Computed values

Crystal & Space group & Case & Theory & Volume [Å³ per atom] & experiment \\
\hline
Ta-Mo compound Ta₇Mo & Cmmm & -0.8% equibiaxial strain in (010) & DFT (PBEsol) & 17 & - \\
palladium silicide (Pd₂Si) & I4/mmm & - & PET-OMAD-S (machine-learned potential) & 14 & Pd2Si (P-62m): volume = 13.94 Å³/atom (diffraction) \\